First-principles data

Task: estimate the r²SCAN result for CuBa2O4 (space group I4/mmm, No. 139) (remark: metallic, and in good metals electrons carry most of the heat).
Answer: electronic contribution to the thermal conductivity (WF law, PBEsol, 300 K) 9.6 W m⁻¹ K⁻¹, B/G 2.09, longitudinal speed of sound 5.02 km s⁻¹, transverse sound velocity 2.72 km s⁻¹, average sound velocity 3.03 km s⁻¹, Debye temperature (Θ_D) 367 K and minimum lattice thermal conductivity κ_min 0.96 W m⁻¹ K⁻¹

Task: estimate the r²SCAN result for Sc6O5 (space group C2/m, No. 12) (remark: metallic, and in good metals electrons carry most of the heat).
Answer: Wiedemann–Franz estimate of κ_e at room temperature 8.6 W m⁻¹ K⁻¹, B/G 1.97, longitudinal speed of sound 7.98 km s⁻¹, transverse sound velocity 4.39 km s⁻¹, average sound velocity 4.90 km s⁻¹, Debye temperature (Θ_D) 635 K and minimum lattice thermal conductivity κ_min 1.8 W m⁻¹ K⁻¹

Q: What does r²SCAN give for CaCu2Si (space group P63/mmc) (remark: metallic, and in good metals electrons carry most of the heat)?
A: The Wiedemann–Franz estimate of κ_e at room temperature is 60 W m⁻¹ K⁻¹, the B/G is 1.70, the longitudinal speed of sound is 5.40 km s⁻¹, the transverse sound velocity is 3.10 km s⁻¹, the average sound velocity is 3.44 km s⁻¹, the Debye temperature (Θ_D) is 393 K and the minimum lattice thermal conductivity κ_min is 0.95 W m⁻¹ K⁻¹.

Q: What does r²SCAN give for BiSc2O2 (space group I4/mmm) (remark: metallic, and in good metals electrons carry most of the heat)?
A: The electronic contribution to the thermal conductivity (WF law, PBEsol, 300 K) is 21 W m⁻¹ K⁻¹, the B/G is 2.41, the longitudinal speed of sound is 4.55 km s⁻¹, the transverse sound velocity is 2.35 km s⁻¹, the average sound velocity is 2.64 km s⁻¹, the Debye temperature (Θ_D) is 304 K and the minimum lattice thermal conductivity κ_min is 0.78 W m⁻¹ K⁻¹.

Q: What does r²SCAN give for ZnPtLaCa (space group Amm2, No. 38) (remark: metallic, and in good metals electrons carry most of the heat)?
A: The electron thermal conductivity at room temperature via the Wiedemann–Franz relation (PBEsol including spin–orbit interaction) is 15 W m⁻¹ K⁻¹, the B/G is 2.66, the longitudinal speed of sound is 3.45 km s⁻¹, the transverse sound velocity is 1.73 km s⁻¹, the average sound velocity is 1.94 km s⁻¹, the Debye temperature (Θ_D) is 197 K and the minimum lattice thermal conductivity κ_min is 0.45 W m⁻¹ K⁻¹.

Q: What does r²SCAN give for D023-ZrGa3 (space group I4/mmm) (remark: metallic, and in good metals electrons carry most of the heat)?
A: The Wiedemann–Franz estimate of κ_e at room temperature is 58 W m⁻¹ K⁻¹, the B/G is 1.41, the longitudinal speed of sound is 5.35 km s⁻¹, the transverse sound velocity is 3.23 km s⁻¹, the average sound velocity is 3.57 km s⁻¹, the Debye temperature (Θ_D) is 413 K and the minimum lattice thermal conductivity κ_min is 0.99 W m⁻¹ K⁻¹.

Q: What does r²SCAN give for CoLaBN (space group P4/nmm, No. 129) (remark: metallic, and in good metals electrons carry most of the heat)?
A: The Wiedemann–Franz estimate of κ_e at room temperature is 23 W m⁻¹ K⁻¹, the B/G is 2.19, the longitudinal speed of sound is 6.18 km s⁻¹, the transverse sound velocity is 3.29 km s⁻¹, the average sound velocity is 3.67 km s⁻¹, the Debye temperature (Θ_D) is 468 K and the minimum lattice thermal conductivity κ_min is 1.3 W m⁻¹ K⁻¹.

Measurements on Al9Ni3Y (R32) find a Debye temperature of 566 K (ordered ErNi3Al9 type, rhombohedral, calorimetric, relaxation calorimetry).
Q: What does r²SCAN give for Al9Ni3Y (space group R32, No. 155) (remark: metallic, and in good metals electrons carry most of the heat)?
A: The Wiedemann–Franz estimate of κ_e at room temperature is 59 W m⁻¹ K⁻¹, the B/G is 1.32, the longitudinal speed of sound is 7.48 km s⁻¹, the transverse sound velocity is 4.59 km s⁻¹, the average sound velocity is 5.06 km s⁻¹, the Debye temperature (Θ_D) is 599 K and the minimum lattice thermal conductivity κ_min is 1.5 W m⁻¹ K⁻¹.

Task: estimate the r2SCAN+rVV10 result for YB (space group Cmcm, No. 63) (remark: metallic, and in good metals electrons carry most of the heat).
Answer: electronic thermal conductivity at room temperature from the Wiedemann–Franz law (r2SCAN) 33 W m⁻¹ K⁻¹, B/G 1.39, longitudinal speed of sound 5.57 km s⁻¹, transverse sound velocity 3.37 km s⁻¹, average sound velocity 3.73 km s⁻¹, Debye temperature (Θ_D) 421 K and minimum lattice thermal conductivity κ_min 0.99 W m⁻¹ K⁻¹

Task: estimate the r²SCAN result for NiLaGe (space group I41md, No. 109) (remark: metallic, and in good metals electrons carry most of the heat).
Answer: Wiedemann–Franz estimate of κ_e at room temperature 6.9 W m⁻¹ K⁻¹, B/G 2.78, longitudinal speed of sound 4.42 km s⁻¹, transverse sound velocity 2.18 km s⁻¹, average sound velocity 2.45 km s⁻¹, Debye temperature (Θ_D) 264 K and minimum lattice thermal conductivity κ_min 0.64 W m⁻¹ K⁻¹

Task: estimate the r²SCAN result for Al3Zn2Ba (space group P6/mmm, No. 191) (remark: metallic, and in good metals electrons carry most of the heat).
Answer: Wiedemann–Franz estimate of κ_e at room temperature 52 W m⁻¹ K⁻¹, B/G 1.52, longitudinal speed of sound 4.93 km s⁻¹, transverse sound velocity 2.92 km s⁻¹, average sound velocity 3.23 km s⁻¹, Debye temperature (Θ_D) 350 K and minimum lattice thermal conductivity κ_min 0.79 W m⁻¹ K⁻¹

Task: estimate the r²SCAN result for ZnAuLaCa (space group F-43m, No. 216) (remark: metallic, and in good metals electrons carry most of the heat).
Answer: Wiedemann–Franz estimate of κ_e at room temperature 21 W m⁻¹ K⁻¹, B/G 2.44, longitudinal speed of sound 3.46 km s⁻¹, transverse sound velocity 1.78 km s⁻¹, average sound velocity 1.99 km s⁻¹, Debye temperature (Θ_D) 202 K and minimum lattice thermal conductivity κ_min 0.45 W m⁻¹ K⁻¹

Task: estimate the r²SCAN result for SnLaO (space group P4/nmm, No. 129) (remark: metallic, and in good metals electrons carry most of the heat).
Answer: Wiedemann–Franz estimate of κ_e at room temperature 16 W m⁻¹ K⁻¹, B/G 2.34, longitudinal speed of sound 4.03 km s⁻¹, transverse sound velocity 2.10 km s⁻¹, average sound velocity 2.35 km s⁻¹, Debye temperature (Θ_D) 244 K and minimum lattice thermal conductivity κ_min 0.56 W m⁻¹ K⁻¹

Task: estimate the r²SCAN result for Ti5Si3O (space group P63/mcm, No. 193) (remark: metallic, and in good metals electrons carry most of the heat).
Answer: Wiedemann–Franz estimate of κ_e at room temperature 15 W m⁻¹ K⁻¹, B/G 1.38, longitudinal speed of sound 8.58 km s⁻¹, transverse sound velocity 5.21 km s⁻¹, average sound velocity 5.75 km s⁻¹, Debye temperature (Θ_D) 719 K and minimum lattice thermal conductivity κ_min 1.9 W m⁻¹ K⁻¹

Task: estimate the r²SCAN result for Sn4RuMg (space group I4/mcm, No. 140) (remark: metallic, and in good metals electrons carry most of the heat).
Answer: Wiedemann–Franz estimate of κ_e at room temperature 22 W m⁻¹ K⁻¹, B/G 1.49, longitudinal speed of sound 4.57 km s⁻¹, transverse sound velocity 2.72 km s⁻¹, average sound velocity 3.01 km s⁻¹, Debye temperature (Θ_D) 322 K and minimum lattice thermal conductivity κ_min 0.72 W m⁻¹ K⁻¹

Q: What does r²SCAN give for L12 Ir3Ta (space group Pm-3m, No. 221) (remark: metallic, and in good metals electrons carry most of the heat)?
A: The Wiedemann–Franz estimate of κ_e at room temperature is 94 W m⁻¹ K⁻¹, the B/G is 1.53, the longitudinal speed of sound is 5.57 km s⁻¹, the transverse sound velocity is 3.29 km s⁻¹, the average sound velocity is 3.65 km s⁻¹, the Debye temperature (Θ_D) is 442 K and the minimum lattice thermal conductivity κ_min is 1.1 W m⁻¹ K⁻¹.

Task: estimate the r²SCAN result for ZnCuNiSc (space group F-43m, No. 216) (remark: metallic, and in good metals electrons carry most of the heat).
Answer: Wiedemann–Franz estimate of κ_e at room temperature 34 W m⁻¹ K⁻¹, B/G 2.89, longitudinal speed of sound 5.11 km s⁻¹, transverse sound velocity 2.49 km s⁻¹, average sound velocity 2.80 km s⁻¹, Debye temperature (Θ_D) 346 K and minimum lattice thermal conductivity κ_min 0.97 W m⁻¹ K⁻¹

Q: What does r²SCAN give for C14 Laves phase ScTc2 (space group P63/mmc) (remark: metallic, and in good metals electrons carry most of the heat)?
A: The Wiedemann–Franz estimate of κ_e at room temperature is 8.1 W m⁻¹ K⁻¹, the B/G is 5.99, the longitudinal speed of sound is 5.56 km s⁻¹, the transverse sound velocity is 2.05 km s⁻¹, the average sound velocity is 2.33 km s⁻¹, the Debye temperature (Θ_D) is 271 K and the minimum lattice thermal conductivity κ_min is 0.82 W m⁻¹ K⁻¹.

Q: What does r²SCAN give for Al2CuIr2NiTi2 (space group P-4m2, No. 115) (remark: metallic, and in good metals electrons carry most of the heat)?
A: The Wiedemann–Franz estimate of κ_e at room temperature is 13 W m⁻¹ K⁻¹, the B/G is 2.64, the longitudinal speed of sound is 5.54 km s⁻¹, the transverse sound velocity is 2.78 km s⁻¹, the average sound velocity is 3.11 km s⁻¹, the Debye temperature (Θ_D) is 387 K and the minimum lattice thermal conductivity κ_min is 1.1 W m⁻¹ K⁻¹.

Q: What does r²SCAN give for ZrTaC2 (space group R-3m) (remark: metallic, and in good metals electrons carry most of the heat)?
A: The Wiedemann–Franz estimate of κ_e at room temperature is 42 W m⁻¹ K⁻¹, the B/G is 1.36, the longitudinal speed of sound is 7.40 km s⁻¹, the transverse sound velocity is 4.51 km s⁻¹, the average sound velocity is 4.98 km s⁻¹, the Debye temperature (Θ_D) is 648 K and the minimum lattice thermal conductivity κ_min is 1.7 W m⁻¹ K⁻¹.

Q: What does r²SCAN give for Al5Au2Sr (space group Immm, No. 71) (remark: metallic, and in good metals electrons carry most of the heat)?
A: The Wiedemann–Franz estimate of κ_e at room temperature is 46 W m⁻¹ K⁻¹, the B/G is 1.71, the longitudinal speed of sound is 4.92 km s⁻¹, the transverse sound velocity is 2.82 km s⁻¹, the average sound velocity is 3.14 km s⁻¹, the Debye temperature (Θ_D) is 347 K and the minimum lattice thermal conductivity κ_min is 0.81 W m⁻¹ K⁻¹.

Q: What does r²SCAN give for NiAs-type CrTe (space group P63/mmc) (remark: metallic, and in good metals electrons carry most of the heat)?
A: The electronic contribution to the thermal conductivity (WF law, PBEsol, 300 K) is 22 W m⁻¹ K⁻¹, the B/G is 3.22, the longitudinal speed of sound is 3.84 km s⁻¹, the transverse sound velocity is 1.80 km s⁻¹, the average sound velocity is 2.03 km s⁻¹, the Debye temperature (Θ_D) is 210 K and the minimum lattice thermal conductivity κ_min is 0.50 W m⁻¹ K⁻¹.

Q: What does r²SCAN give for CuRh2Ti (space group P4/mmm, No. 123) (remark: metallic, and in good metals electrons carry most of the heat)?
A: The Wiedemann–Franz estimate of κ_e at room temperature is 22 W m⁻¹ K⁻¹, the B/G is 2.48, the longitudinal speed of sound is 5.88 km s⁻¹, the transverse sound velocity is 3.01 km s⁻¹, the average sound velocity is 3.37 km s⁻¹, the Debye temperature (Θ_D) is 422 K and the minimum lattice thermal conductivity κ_min is 1.2 W m⁻¹ K⁻¹.

Task: estimate the r²SCAN result for W2SiP (space group P4mm, No. 99) (remark: metallic, and in good metals electrons carry most of the heat).
Answer: Wiedemann–Franz estimate of κ_e at room temperature 60 W m⁻¹ K⁻¹, B/G 1.41, longitudinal speed of sound 6.17 km s⁻¹, transverse sound velocity 3.72 km s⁻¹, average sound velocity 4.12 km s⁻¹, Debye temperature (Θ_D) 510 K and minimum lattice thermal conductivity κ_min 1.3 W m⁻¹ K⁻¹

Q: What does r²SCAN give for AlPdLi2 (space group F-43m, No. 216) (remark: metallic, and in good metals electrons carry most of the heat)?
A: The Wiedemann–Franz estimate of κ_e at room temperature is 97 W m⁻¹ K⁻¹, the B/G is 2.25, the longitudinal speed of sound is 5.16 km s⁻¹, the transverse sound velocity is 2.72 km s⁻¹, the average sound velocity is 3.04 km s⁻¹, the Debye temperature (Θ_D) is 377 K and the minimum lattice thermal conductivity κ_min is 1.0 W m⁻¹ K⁻¹.

Task: estimate the r²SCAN result for Ga2RuNiCa (space group I-4m2, No. 119) (remark: metallic, and in good metals electrons carry most of the heat).
Answer: Wiedemann–Franz estimate of κ_e at room temperature 17 W m⁻¹ K⁻¹, B/G 2.24, longitudinal speed of sound 4.76 km s⁻¹, transverse sound velocity 2.52 km s⁻¹, average sound velocity 2.82 km s⁻¹, Debye temperature (Θ_D) 323 K and minimum lattice thermal conductivity κ_min 0.81 W m⁻¹ K⁻¹

Q: What does r²SCAN give for Cu4Dy3Ge4 (space group Immm, No. 71) (remark: metallic, and in good metals electrons carry most of the heat)?
A: The Wiedemann–Franz estimate of κ_e at room temperature is 35 W m⁻¹ K⁻¹, the B/G is 1.45, the longitudinal speed of sound is 4.83 km s⁻¹, the transverse sound velocity is 2.89 km s⁻¹, the average sound velocity is 3.20 km s⁻¹, the Debye temperature (Θ_D) is 368 K and the minimum lattice thermal conductivity κ_min is 0.88 W m⁻¹ K⁻¹.

Task: estimate the r²SCAN result for Zr6RuSb2 (space group P-62m) (remark: metallic, and in good metals electrons carry most of the heat).
Answer: Wiedemann–Franz estimate of κ_e at room temperature 5.8 W m⁻¹ K⁻¹, B/G 2.01, longitudinal speed of sound 5.18 km s⁻¹, transverse sound velocity 2.83 km s⁻¹, average sound velocity 3.16 km s⁻¹, Debye temperature (Θ_D) 337 K and minimum lattice thermal conductivity κ_min 0.77 W m⁻¹ K⁻¹

Q: What does r²SCAN give for Ti4C3 (space group C2/m) (remark: metallic, and in good metals electrons carry most of the heat)?
A: The Wiedemann–Franz estimate of κ_e at room temperature is 25 W m⁻¹ K⁻¹, the B/G is 1.52, the longitudinal speed of sound is 9.02 km s⁻¹, the transverse sound velocity is 5.34 km s⁻¹, the average sound velocity is 5.92 km s⁻¹, the Debye temperature (Θ_D) is 780 K and the minimum lattice thermal conductivity κ_min is 2.1 W m⁻¹ K⁻¹.

Task: estimate the r²SCAN result for Ni5GaS (space group P4/mmm) (remark: metallic, and in good metals electrons carry most of the heat).
Answer: Wiedemann–Franz estimate of κ_e at room temperature 23 W m⁻¹ K⁻¹, B/G 2.63, longitudinal speed of sound 5.94 km s⁻¹, transverse sound velocity 2.98 km s⁻¹, average sound velocity 3.35 km s⁻¹, Debye temperature (Θ_D) 444 K and minimum lattice thermal conductivity κ_min 1.3 W m⁻¹ K⁻¹

Q: What does r²SCAN give for NbTiC2 (space group R-3m, No. 166) (remark: metallic, and in good metals electrons carry most of the heat)?
A: The Wiedemann–Franz estimate of κ_e at room temperature is 38 W m⁻¹ K⁻¹, the B/G is 1.36, the longitudinal speed of sound is 9.43 km s⁻¹, the transverse sound velocity is 5.74 km s⁻¹, the average sound velocity is 6.34 km s⁻¹, the Debye temperature (Θ_D) is 856 K and the minimum lattice thermal conductivity κ_min is 2.4 W m⁻¹ K⁻¹.

Q: What does r²SCAN give for Cu2TmGe2 (space group I4/mmm, No. 139) (remark: metallic, and in good metals electrons carry most of the heat)?
A: The Wiedemann–Franz estimate of κ_e at room temperature is 55 W m⁻¹ K⁻¹, the B/G is 1.90, the longitudinal speed of sound is 4.66 km s⁻¹, the transverse sound velocity is 2.59 km s⁻¹, the average sound velocity is 2.89 km s⁻¹, the Debye temperature (Θ_D) is 339 K and the minimum lattice thermal conductivity κ_min is 0.85 W m⁻¹ K⁻¹.